## cubic ReO₃, P = 5 GPa
PBEsol results
Drude plasma energy (mean over directions): 5.813 eV
resistivity times mean free path, ρλ (mean over directions): 13.01 10⁻¹⁶ Ω m²
expt.: ReO3 (Pm-3m) at ambient pressure: plasma energy 5.5 eV

## orthorhombic AgCuIn₂ (Pmm2, orthorhombic)
PBEsol results
remark: doubtful
Drude plasma energy (mean over directions): 7.257 eV